## VGaO$_{2}$, film with its surfaces parallel to the (11-20) planes, film thickness ~8 Å, plane indexed on the ordered lattice
PBEsol results
unit-cell parameter a: 4.776 Å
unit-cell parameter b: 6.706 Å
average nearest-neighbour interatomic distance: 1.950 Å
vertical distance between the top and bottom atoms: 7.023 Å

## monoclinic CoAu$_{5}$In$_{4}$(010) surface (Cm), 8.8 Å thick
HSE06 results
remark: doubtful: it includes the strain energy of another functional's geometry
surface energy: 0.30 J/m^2

## TiSn2S2Te4 (C2/m)
r2SCAN+D3(BJ) results
E$_{f}$: -0.47 eV atom⁻¹

## hexagonal V$_{4}$C$_{3}$Si (P6$_{3}$/mmc), substitutional tantalum impurity at the vanadium site (6-fold site), Ta doping level: 12.5%
optB88-vdW results
average DOS within approximately ±0.4 eV of the Fermi level: 0.618 states/eV per atom

## TaNbCo5Ni (P4/mmm), Cu substituting for Co (next to 8 Co and 4 Nb), 1 in 20
PBEsol results
substitution energy: 0.44 eV

## hexagonal WRh$_{5}$(10-10) surface (P-62m), 16.3 Å thick
rMS-RPBEl results
remark: doubtful: it includes the strain energy of another functional's geometry
surface energy: 2.79 J/m^2

## K2NiF4-type Ca$_{2}$GeO$_{4}$ (I4/mmm)
WC results
calculated band gap: 3.10 eV

## orthorhombic VNi$_{2}$Zn (Cmmm)
HSE06 results
compression modulus: 188 GPa

## triclinic Y$_{4}$HfZr$_{2}$O$_{12}$ (P-1)
r2SCAN results
energy of mixing ΔE$_{mix}$ (reference states: Y$_{4}$Zr$_{3}$O$_{12}$ and Y$_{4}$Hf$_{3}$O$_{12}$, both in space group P-1): -3.596 meV/atom

## SrNbO3 (R-3c), (11-20) surface, 5.7 Å film
r2SCAN results
average nearest-neighbour interatomic distance: 2.035 Å
film thickness measured between the outermost atomic centers: 4.905 Å
shortest nearest-neighbor distance: 1.856 Å

## monoclinic ZrO (C2/m)
PBEsol results
mean atomic volume: 13.2 A^3/atom
observed: ZrO (Fm-3m): volume = 12.33 Å³/atom (diffraction)

## hexagonal BaGeAs(11-20) surface (P-6m2), 18.3 Å thick
LDA results
average DOS within approximately ±0.2 eV of the Fermi level: 0.306 states/eV per atom

## orthorhombic Ag$_{2}$SiS$_{3}$ (Cmc2$_{1}$)
evGW0@r2SCAN results
50th-percentile optical transition energy: 6.975 eV

## fcc Co(110) surface, 11.0 Å thick
LDA results
magnetization M: 1.63 μB per atom

## LaAu2In (P63/mmc), (11-20) surface, 12.0 Å film
r2SCAN+D4+SOC results
remark: doubtful: it includes the strain energy of another functional's geometry
surface energy: 1.09 J/m^2

## tetragonal YSc$_{4}$ (I4/mmm)
PBEsol results
average DOS within approximately ±0.4 eV of the Fermi level: 1.760 states/eV per atom

## monoclinic SrYAuSe$_{3}$(010) surface (P2$_{1}$/m), 10.2 Å thick
HSE06 results
average nearest-neighbour interatomic distance: 2.694 Å
film thickness measured between the outermost atomic centers: 10.90 Å
shortest nearest-neighbor distance: 2.464 Å

## tetragonal CdHgZn$_{2}$S$_{4}$ (P-42m), substitutional gold impurity at the zinc site, 1 of 8 replaced
PBEsol results
calculated max. energy gap near E$_{F}$: 0.500 eV
calculated highest occupied to lowest unoccupied eigenvalue gap: 0.000 eV

## orthorhombic La$_{4}$NP$_{2}$Bi (Cmcm), neutral lanthanum vacancy (next to 2 N), periodic cell with 32 atoms
PBEsol results
remark: doubtful: it relaxed to a cell whose proportions differ from the given one's by over 8%
average DOS within approximately ±0.4 eV of the Fermi level: 0.274 states/eV per atom

## tetragonal HfTaSi(100) surface (P4/nmm), 7.6 Å thick
PET-MAD-S 1.6 (machine-learned potential) results
surface energy: 2.52 J/m^2

## tetragonal Al$_{6}$As$_{5}$Sb (P-4m2)
PBEsol results
calculated max. energy gap near E$_{F}$: 1.006 eV
calculated highest occupied to lowest unoccupied eigenvalue gap: 1.006 eV

## trigonal Ta$_{3}$Mo$_{3}$Al$_{2}$C$_{4}$ (P-3m1), neutral tantalum vacancy (3-fold site), periodic cell with 48 atoms
PBEsol results
remark: doubtful: the cell isn't fully relaxed
average DOS within approximately ±0.4 eV of the Fermi level: 0.476 states/eV per atom

## cubic RhBiSe(001) surface (P2$_{1}$3), 9.4 Å thick
vdW-DF-cx results
remark: doubtful: it includes the strain energy of another functional's geometry
surface energy: 1.06 J/m^2

## hexagonal ScFeSi (P-62m)
LDA results
remark: doubtful
E$_{f}$: -0.75 eV atom⁻¹

## monoclinic ordered In$_{0.375}$Ga$_{0.625}$P (Cm), substitutional germanium impurity at the gallium site (site 2 of 5), 1 of 15 replaced
PBEsol results
remark: doubtful
calculated max. energy gap near E$_{F}$: 0.235 eV

## trigonal Pb$_{2}$SnS$_{2}$Se(10-10) surface (P-3m1), 10.9 Å thick
HISS results
remark: doubtful: it includes the strain energy of another functional's geometry
surface energy: 0.25 J/m^2

## trigonal SnPtS$_{3}$Te (P3m1), neutral tellurium vacancy, periodic cell with 24 atoms
r2SCAN+rVV10 results
average DOS within approximately ±0.4 eV of the Fermi level: 0.279 states/eV per atom

## monoclinic YSc$_{2}$N$_{3}$ (P2$_{1}$/m)
PBEsol results
mean atomic volume: 12.2 A^3/atom

## hexagonal Mg$_{6}$CuGa$_{2}$ (P-62m), neutral gallium vacancy, periodic cell with 27 atoms
r2SCAN results
average nearest-neighbor outward relaxation at the defect site: 0.010 Å
maximum atomic displacement in the host lattice: 0.152 Å

## V12RuGe3 (Pmmm), neutral V-on-Ge antisite (site 1 of 2), 32-atom cell
r2SCAN results
average DOS within approximately ±0.4 eV of the Fermi level: 0.898 states/eV per atom

## MgZn2Te3 (Cc), (010) surface, 13.2 Å film
optPBE-vdW results
E$_{vac}$ − E$_{VBM}$: 5.49 eV

## tetragonal AcZn$_{2}$PN$_{4}$ (I-42m), neutral phosphorus on the zinc site, 32-atom supercell, elemental reference states
HSE06 results
remark: doubtful: it includes the strain energy of another functional's geometry
formation energy: 2.54 eV